TiGeSe3 in #62
functional: r²SCAN+rVV10
volume: 23.7 Å³ per atom

Cu2GeSe2S in #36
functional: r2SCAN
volume: 20.4 Å³ per atom

Ta2Fe3Ir in #194
functional: r2SCAN
volume: 14.1 Å³ per atom

Rb2CuCl4·2H2O in P42/mnm
functional: r²SCAN+U
volume: 17.9 Å³ per atom
lab value: volume = 17.81 Å³/atom (diffraction)